crystal & space group & case & method & theoretical lowest direct bandgap [eV] & measured \\
\hline
alpha-GaPO4 & P3121 & - & r²SCANh & 6.169 & band gap = 7.1 eV \\
In1 O3 Sc1 & P6$_{3}$/mmc & +1.5% biaxial strain in the (10-10) plane & PBEsol & 2.255 & - \\